With PBE, we obtain for AlSiP3 (space group Pnma) a total magnetic moment per atom of 0.0 Bohr magnetons per atom.
With r2SCAN+rVV10, we obtain for V2OCl2 (space group I4/mmm) a ρ_calc of 3.62 g/cc and a cohesive energy of 4.82 eV/atom.
Calculations on UAu2Si2 (space group I4/mmm) with r2SCAN yield an E_f of -0.4 eV/atom.
With r2SCAN, we obtain for CsAgBr3 (space group C2/m) a maximum atomic magnetic moment μ_max of 0.25 μB, a Js of 0.00 T, a magnitude of the spin polarization at the Fermi level of 0.0 % and an energy gain of the FM state over the most stable alternative spin configuration of -10 meV per magnetic atom.
With r2SCAN, we obtain for K2CuMnF6 (space group I4/mmm) a calculated band gap of 0.0 eV.
With r2SCAN+rVV10, we obtain for Cs3Li2Hf2Cl13 (space group C2) an E_f of -2.3 eV/atom.
Calculations on Sr2FeOsO6 (space group I4/m) with PBE yield a magnetization μ_0M (PBE) of 0.00 T.
Calculations on CuZrIO6 (space group P312) with HSE06+D3 yield an E_f of -1.1 eV/atom.
Calculations on AlAsO4 (space group F-43m) with PBE yield a volume of 20 Å3/atom. As measured, AlAsO4 (P3121) has a volume of 13.66 Å³/atom (diffraction).
Calculations on K2NiI6 (space group P4/mnc) with r2SCAN+rVV10 yield a total magnetic moment per atom of 0.2 Bohr magnetons per atom.
With r2SCAN, we obtain for LiV2O4 (space group P2/m) a volume of 9 Å3/atom. Experimentally, LiV2O4 (Fd-3m) has a volume of 10.00 Å³/atom (295 K, diffraction).
Calculations on GdCo2P2 (space group I4/mmm) with r2SCAN yield an incompressibility of 150 GPa.